{"formula": "orthorhombic Si4 Ta1 W1", "sg": "Cmmm", "xc": "LDA", "density of electronic states g(E) within roughly 0.2 eV on either side of the Fermi level [states/eV per atom]": 0.236}
{"formula": "Pt", "case": "-2.4% [110] uniaxial strain, lateral dimensions fixed", "xc": "LDA", "density of electronic states g(E) within roughly 0.2 eV on either side of the Fermi level [states/eV per atom]": 1.664, "Fermi velocity averaged over the Fermi surface [10⁵ m/s]": 4.622, "free-carrier plasma energy averaged over all directions [eV]": 9.321, "orientationally averaged ρλ figure of merit [10⁻¹⁶ Ω m²]": 3.351, "strain-induced change in total energy [meV per atom]": 11.40, "uniaxial stress (+ tensile, − compressive) [GPa]": -11.53, "experiment": "unstrained Pt (Fm-3m): plasma energy 5.15 eV (Drude fit by eye to infrared optical constants)"}
{"formula": "C15 HfZn2", "case": "-0.8% (001) biaxial strain", "xc": "revPBE", "density of electronic states g(E) within roughly 0.2 eV on either side of the Fermi level [states/eV per atom]": 1.139, "strain-induced change in total energy [meV per atom]": 1.316, "avg. in-plane stress (+ = tension) [GPa]": -1.613}
{"formula": "rhombohedral N3 Sn1", "sg": "R-3m", "xc": "r2SCAN", "remark": "doubtful", "density of electronic states g(E) within roughly 0.2 eV on either side of the Fermi level [states/eV per atom]": 0.044}
{"formula": "trigonal C1 Ta1 V1", "sg": "P3m1", "xc": "LDA", "density of electronic states g(E) within roughly 0.2 eV on either side of the Fermi level [states/eV per atom]": 0.435, "Fermi velocity averaged over the Fermi surface [10⁵ m/s]": 2.526}
{"formula": "orthorhombic Ge1 Si1 Ti1", "sg": "Fdd2", "xc": "PBEsol", "density of electronic states g(E) within roughly 0.2 eV on either side of the Fermi level [states/eV per atom]": 0.363, "free-carrier plasma energy averaged over all directions [eV]": 4.995, "orientationally averaged ρλ figure of merit [10⁻¹⁶ Ω m²]": 13.07}
{"formula": "tetragonal Ge2 Ru2 Y1", "sg": "I4/mmm", "xc": "PBEsol", "density of electronic states g(E) within roughly 0.2 eV on either side of the Fermi level [states/eV per atom]": 0.565, "Hill-averaged shear modulus G_H [GPa]": 61.92, "VRH Young's modulus [GPa]": 163.1, "elastic constant C11 [GPa]": 222.2, "elastic constant C12 [GPa]": 103.4, "elastic constant C13 [GPa]": 116.5}
{"formula": "AlB2-type YB2", "sg": "P6/mmm", "xc": "PBEsol", "density of electronic states g(E) within roughly 0.2 eV on either side of the Fermi level [states/eV per atom]": 0.330, "Fermi velocity averaged over the Fermi surface [10⁵ m/s]": 6.004, "Hill-averaged shear modulus G_H [GPa]": 161.0, "VRH Young's modulus [GPa]": 368.6, "elastic constant C11 [GPa]": 381.9, "elastic constant C12 [GPa]": 47.84}
{"formula": "tetragonal C1 Nb1 W1", "sg": "P4/nmm", "xc": "LAK", "density of electronic states g(E) within roughly 0.2 eV on either side of the Fermi level [states/eV per atom]": 0.436}
{"formula": "Sb2GaP2As", "sg": "I-4m2", "xc": "PBEsol", "density of electronic states g(E) within roughly 0.2 eV on either side of the Fermi level [states/eV per atom]": 0.240}
{"formula": "TiAlN", "sg": "I-4m2", "xc": "r2SCAN", "density of electronic states g(E) within roughly 0.2 eV on either side of the Fermi level [states/eV per atom]": 0.600}
{"formula": "hcp Y", "sg": "P63/mmc", "xc": "LDA", "density of electronic states g(E) within roughly 0.2 eV on either side of the Fermi level [states/eV per atom]": 1.900, "Fermi velocity averaged over the Fermi surface [10⁵ m/s]": 2.613}
{"formula": "epsilon-TiH2", "sg": "I4/mmm", "case": "3 GPa", "xc": "AM05", "density of electronic states g(E) within roughly 0.2 eV on either side of the Fermi level [states/eV per atom]": 0.354}
{"formula": "tetragonal Ta1 W3", "sg": "P4/mmm", "xc": "PBE+SOC", "density of electronic states g(E) within roughly 0.2 eV on either side of the Fermi level [states/eV per atom]": 0.368, "Fermi velocity averaged over the Fermi surface [10⁵ m/s]": 7.740}
{"formula": "TiSb2", "sg": "I4/mcm", "xc": "PW91", "remark": "doubtful", "density of electronic states g(E) within roughly 0.2 eV on either side of the Fermi level [states/eV per atom]": 0.264}
{"formula": "NiAs-type SnCu", "sg": "P63/mmc", "xc": "SCAN", "density of electronic states g(E) within roughly 0.2 eV on either side of the Fermi level [states/eV per atom]": 0.294, "Fermi velocity averaged over the Fermi surface [10⁵ m/s]": 11.77}
{"formula": "blue gold (AuIn2)", "xc": "r2SCAN", "density of electronic states g(E) within roughly 0.2 eV on either side of the Fermi level [states/eV per atom]": 0.333, "Fermi velocity averaged over the Fermi surface [10⁵ m/s]": 11.98, "free-carrier plasma energy averaged over all directions [eV]": 7.557, "orientationally averaged ρλ figure of merit [10⁻¹⁶ Ω m²]": 11.12}
{"formula": "O3-NaTiO2", "xc": "PBEsol", "density of electronic states g(E) within roughly 0.2 eV on either side of the Fermi level [states/eV per atom]": 0.490, "Fermi velocity averaged over the Fermi surface [10⁵ m/s]": 3.191, "Hill-averaged shear modulus G_H [GPa]": 87.93, "VRH Young's modulus [GPa]": 216.6, "elastic constant C11 [GPa]": 291.5, "elastic constant C12 [GPa]": 76.55}
{"formula": "hexagonal Mg1 Ti2", "sg": "P6_3/mmc", "case": "using the Ti2Ga cell parameters", "xc": "PBE", "density of electronic states g(E) within roughly 0.2 eV on either side of the Fermi level [states/eV per atom]": 1.622, "spin polarization P close to the Fermi level [%]": -5.24}
{"formula": "AlB2-type ScB2", "sg": "P6/mmm", "case": "shear strain of +4.5% between the [11-20] and [0001] directions", "xc": "WC", "density of electronic states g(E) within roughly 0.2 eV on either side of the Fermi level [states/eV per atom]": 0.305, "Fermi velocity averaged over the Fermi surface [10⁵ m/s]": 6.037, "strain-induced change in total energy [meV per atom]": 11.65, "shearing stress (τ) [GPa]": 8.386}
{"formula": "hexagonal N1 Ti1 Zr2", "sg": "P6_3/mmc", "xc": "LDA", "density of electronic states g(E) within roughly 0.2 eV on either side of the Fermi level [states/eV per atom]": 0.954}
{"formula": "cubic In1 Li1", "sg": "Pm-3m", "xc": "r2SCAN", "density of electronic states g(E) within roughly 0.2 eV on either side of the Fermi level [states/eV per atom]": 0.282, "free-carrier plasma energy averaged over all directions [eV]": 8.136, "orientationally averaged ρλ figure of merit [10⁻¹⁶ Ω m²]": 10.00}
{"formula": "cubic Hf1 Ni2", "sg": "Fd-3m", "case": "using the HfW2 cell parameters", "xc": "WC", "remark": "doubtful", "density of electronic states g(E) within roughly 0.2 eV on either side of the Fermi level [states/eV per atom]": 0.731}
{"formula": "rhombohedral Al1 As2 Ga1", "sg": "R-3m", "xc": "LDA", "density of electronic states g(E) within roughly 0.2 eV on either side of the Fermi level [states/eV per atom]": 0.496, "Fermi velocity averaged over the Fermi surface [10⁵ m/s]": 7.526}
{"formula": "cubic As1 Sn1", "sg": "Fm-3m", "case": "using the SnTe cell parameters", "xc": "PBE", "density of electronic states g(E) within roughly 0.2 eV on either side of the Fermi level [states/eV per atom]": 0.633, "Fermi velocity averaged over the Fermi surface [10⁵ m/s]": 9.481}
{"formula": "fluorite-type NbH2", "sg": "Fm-3m", "xc": "revPBE", "density of electronic states g(E) within roughly 0.2 eV on either side of the Fermi level [states/eV per atom]": 0.330, "Fermi velocity averaged over the Fermi surface [10⁵ m/s]": 5.337}
{"formula": "trigonal C3 Ta2 Zr1", "sg": "P-3m1", "xc": "PBE", "density of electronic states g(E) within roughly 0.2 eV on either side of the Fermi level [states/eV per atom]": 0.288}
{"formula": "hexagonal Nb1 P2 Ta1", "sg": "P-6m2", "xc": "LDA (VWN)", "density of electronic states g(E) within roughly 0.2 eV on either side of the Fermi level [states/eV per atom]": 0.184, "Fermi velocity averaged over the Fermi surface [10⁵ m/s]": 3.449}
{"formula": "rhombohedral Ca1 Ge2", "sg": "R-3m", "case": "using the CaSi2 cell parameters", "xc": "AM05", "density of electronic states g(E) within roughly 0.2 eV on either side of the Fermi level [states/eV per atom]": 0.221, "Fermi velocity averaged over the Fermi surface [10⁵ m/s]": 4.515}
{"formula": "cubic Cu3 Sb1 Se4", "sg": "P-43m", "xc": "PBEsol", "density of electronic states g(E) within roughly 0.2 eV on either side of the Fermi level [states/eV per atom]": 0.627}
{"formula": "rhombohedral Mo1 Si2 Zr1", "sg": "R-3m", "xc": "PBEsol", "density of electronic states g(E) within roughly 0.2 eV on either side of the Fermi level [states/eV per atom]": 0.633, "Fermi velocity averaged over the Fermi surface [10⁵ m/s]": 3.489, "Hill-averaged shear modulus G_H [GPa]": 43.33, "VRH Young's modulus [GPa]": 118.6, "elastic constant C11 [GPa]": 219.1, "elastic constant C12 [GPa]": 101.9}
{"formula": "full-Heusler YPd2Sn", "xc": "optB88-vdW", "density of electronic states g(E) within roughly 0.2 eV on either side of the Fermi level [states/eV per atom]": 0.533, "Fermi velocity averaged over the Fermi surface [10⁵ m/s]": 5.181}